Simulation summary

At the PET-MAD-S 1.6 (machine-learned potential) level, the Nb-Ni compound Nb5Ni [Cmmm] shows a volume per atom of 16.8 Å³/atom. In the lab, Nb5Ni (Fd-3m) shows a volume of 16.44 Å³/atom (diffraction). At the r2SCAN+SOC level, VCu3S3Se [R3m] (+1.5% uniaxial strain along [11-20]) shows a volume per atom of 20.1 Å³/atom.